[DFT-PBEsol] zinc-blende HfC [F-43m], -1.2% uniaxial strain along [111]: atomic volume = 15.5 A^3/atom
[AM05] Fe3Co2Mn [P-3m1], +1% biaxial strain in the (10-10) plane: average DOS within approximately ±0.2 eV of the Fermi level = 1.024 states/eV per atom, spin polarisation in the vicinity of the Fermi level = 31.01 %, maximum site-projected spin moment = 2.577 μB
[SevenNet-l3i5 (machine-learned potential)] pyrite-type RuS2 [Pa-3] (remark: without LO-TO splitting): highest optical phonon frequency at Γ = 381 1/cm
[DFT-PBEsol] ordered Ge0.5Si0.5O2 [C2221], +2.4% shear strain between [010] and [100]: conduction-band effective mass = 0.54 m0
[DFT-PBE] ordered AlSe0.5S0.5, two-dimensional (2D) nanosheet: ionization potential = 5.97 eV
[DFT-PBE] InPt2 [Fd-3m]: formation energy from the elements = -0.20 eV/atom
[HSE06@PBE] Mg2ZnTe3 [I-4m2]: calculated energy band gap = 2.63 eV
[DFT (LDA)] ordered CdSe0.75Te0.25 [P4/mmm]: average DOS within approximately ±0.2 eV of the Fermi level = 0.338 states/eV per atom
[PBE+D3(BJ)] ordered Ti0.5Zr0.5S2 [P3m1], +1.5% uniaxial strain along [11-20]: calculated energy band gap = 0.26 eV
[DFT-PBE] CuIr [P4/mmm]: atomic volume = 13.4 A^3/atom
[GLLB-SC] ZrTiO4 [P21/m], at 6 GPa: calculated energy band gap = 5.08 eV [measured: ZrTiO4 (alloy, Pbcn) at ambient pressure: band gap 3.65 eV (diffuse reflectance at room temperature)]
[DFT-HSE06] CdZnSe2 [P-4m2]: calculated energy band gap = 1.70 eV [measured: CdZnSe2 (alloy, F-43m): band gap 2.1 eV (experimental value quoted from Adachi's 2009 compilation)]
[DFT-PBEsol] TaWS2Te2, sheet (remark: doubtful): vacuum work function = 5.55 eV
[WC] Na2Mg5Sn3 [I4/mmm]: average DOS within approximately ±0.2 eV of the Fermi level = 0.326 states/eV per atom
[DFT-r2SCAN] Pt2NCl [P-4m2]: formation energy from the elements = 0.26 eV/atom
[r2SCAN+rVV10] Ba4Zr3TaO12 [Im-3m] (remark: doubtful: it includes the strain energy of another functional's geometry): formation energy from the elements = -3.56 eV/atom
[PET-MAD-S 1.6 (machine-learned potential)] NbVO5 [Cm]: atomic volume = 13.1 A^3/atom
[DFT-r2SCAN] L12 Ni3Pd, spins ferromagnetic: formation energy from the elements = 0.03 eV/atom
[rev-vdW-DF2] InBN2 [Amm2]: calculated lowest direct bandgap = 1.727 eV
[PET-OMat-S (machine-learned potential)] Mg4Bi2Se [P4/mmm]: atomic volume = 29.1 A^3/atom
[GLLB-SC] Ge2SbAsSe5 [P3m1]: reciprocal of the direction-averaged inverse hole effective mass = 0.184 m0
[DFT-PBEsol] BaPb2Sn3O9 [P4/mmm], +1.5% uniaxial strain along [110]: atomic volume = 13.8 A^3/atom
[RPBE] Co3NiCu2 [Cm], +1% uniaxial strain along [010]: magnetic moment per atom = 0.94 Bohr magnetons per atom
[DFT-PBEsol] ordered Sn0.75Si0.25O2 [R-3], +0.8% biaxial strain in the (0001) plane: ε⊥ (normal to the (0001) plane) = -0.411 %